When ScGa3Al2N6 (P3m1) is calculated with DFT (PBE), the average volume per atom is 11.9 Å³/atom.

We ran DFT (PBEsol) on Fe2 Se1 Te1 (Pmmn, no. 59) (-2.4% strain applied along the [001] axis) and found that its distance from selenium to the furthest atom in its first coordination sphere is 2.502 Å and its avg. transverse strain ε<sub>T</sub> is 0.598 %.

When Co3 Fe5 Mn2 (P4/mmm, no. 123) is calculated with PET-OMat-S (machine-learned potential), the average volume per atom is 11.3 Å³/atom.

When K2 Nb1 O6 V1 (Pm, no. 6) is calculated with DFT (PBE) (remark: doubtful), the hole effective mass (harmonic mean over directions) is 1.655 mₑ.

When Ga3PAsSb (Imm2) (on the lattice of Al3PAsSb) is calculated with WC, the theoretical E<sub>gap</sub> is 0.15 eV.

We ran r2SCAN meta-GGA on C40 tantalum disilicide (P6<sub>4</sub>22, no. 181) (remark: doubtful) and found that its density of states N(E) averaged over approximately E<sub>F</sub> ± 0.2 eV is 0.339 states/eV per atom.

When bismuth oxyselenide (Bi<sub>2</sub>O<sub>2</sub>Se) (I4/mmm, no. 139) is calculated with DFT (PBEsol) (remark: without LO-TO splitting), the top zone-centre optical mode is 440 1/cm.

We ran PBE+D3(BJ) on As1 B1 P2 Sb2 (Cm, no. 8) and found that its density is 4.968 g/cm3, its average nearest-neighbor distance ⟨d<sub>NN</sub>⟩ is 2.237 Å, its cell length a is 17.57 Å, its cell parameter along the b axis is 3.334 Å, its length of lattice vector c is 8.935 Å and its lattice angle β of the conventional cell is 91.92 degrees.

When Al1 Cu1 Pt1 Rh1 (F-43m, no. 216) (at 6 gigapascals) is calculated with DFT (PBEsol), the cell length a is 5.986 Å, the density is 12.03 g/cm3, the average nearest-neighbor distance ⟨d<sub>NN</sub>⟩ is 2.592 Å, the shortest Pt nearest-neighbour distance is 2.592 Å, the distance from platinum to the furthest atom in its first coordination sphere is 2.592 Å and the volume strain ε<sub>V</sub> is -2.712 %.

We ran GFN1-xTB (tight binding) on Ge1 N4 Si2 (Pm, no. 6) (+1.2% (001) biaxial strain) and found that its hole effective mass (harmonic mean over directions) is 1.936 mₑ, its strain energy is 2.816 meV per atom and its mean biaxial stress (tension positive) is 3.229 GPa.

When Mg1 Mn6 Sn6 (P6/mmm, no. 191) is calculated with DFT (PBE), the net magnetization is 1.07 μB per atom.

We ran r2SCAN meta-GGA on VO2 (I4/m) and found that its theoretical E<sub>gap</sub> is 0.00 eV. Experimentally, VO2 (phase not stated) has a band gap of 0.67 eV (semiconducting state, below transition).

When CoNiSi2 (P21) (-3.6% uniaxial strain along [100]) is calculated with DFT (PBEsol), the density of states N(E) averaged over approximately E<sub>F</sub> ± 0.2 eV is 0.385 states/eV per atom, the strain energy is 12.07 meV per atom and the axial stress under uniaxial loading (tensile positive) is -10.34 GPa.

When SrPbZr2O6 (I-42m) is calculated with DFT (PBE), the hole effective mass (harmonic mean over directions) is 1.918 mₑ.

When Br6 Se1 Tl2 (Fm-3m, no. 225) is calculated with DFT-LDA (remark: doubtful: it includes the strain energy of another functional's geometry), the formation energy per atom is -0.71 eV per atom.

When Mo1 S4 W1 (P-6m2, no. 187) is calculated with DFT (PBE) (remark: doubtful: it includes the strain energy of another functional's geometry), the formation energy per atom is -0.85 eV per atom.

When Hg2Zn2S3Te (P3m1) (+4.5% shear strain between [1-100] and [0001]) is calculated with DFT (PBE), the average nearest-neighbor distance ⟨d<sub>NN</sub>⟩ is 2.497 Å, the shortest Zn nearest-neighbour distance is 2.367 Å and the distance from zinc to the furthest atom in its first coordination sphere is 2.681 Å.

We ran HSE06@PBE on Mg3 S2 Se3 Te1 Zn3 (P31m, no. 157) and found that its theoretical E<sub>gap</sub> is 2.55 eV.

We ran DFT (PBEsol) on BaCaRuO4 (I4mm) (-3% biaxial strain in the (001) plane, other dimensions held) and found that its density of states N(E) averaged over approximately E<sub>F</sub> ± 0.2 eV is 0.421 states/eV per atom, its strain energy is 34.07 meV per atom and its mean biaxial stress (tension positive) is -14.53 GPa.

When tausonite (strontium titanium trioxide) (+1.5% (001) biaxial strain) is calculated with DFT (PBEsol), the average volume per atom is 12.1 Å³/atom. As measured, unstrained SrTiO3 (Pm-3m) has a volume of 11.91 Å³/atom (diffraction).

When Mo1 S1 Se1 (P-3m1, no. 164) (-4.5% biaxial strain parallel to (0001), zero out-of-plane strain) is calculated with PBE+D3(BJ), the strain energy is 66.72 meV per atom and the mean biaxial stress (tension positive) is -13.90 GPa.

We ran DFT (PBEsol) on Br3 Cl3 K2 Re1 (R3m, no. 160) (sheared by +4.5% between the [0001] and [1-100] axes) and found that its net magnetization is 0.33 μB per atom.

When Cd1 Hg1 S1 Te1 (R3m, no. 160) (+0.75% (10-10) biaxial strain) is calculated with DFT-LDA, the strain energy is 0.595 meV per atom and the mean biaxial stress (tension positive) is 0.464 GPa.

When a freestanding sheet of Hf3 Se8 Ti1 (+1% in-plane uniaxial strain perpendicular to the shortest lattice vector) is calculated with DFT (PBEsol), the ionization potential (IP) is 5.49 eV.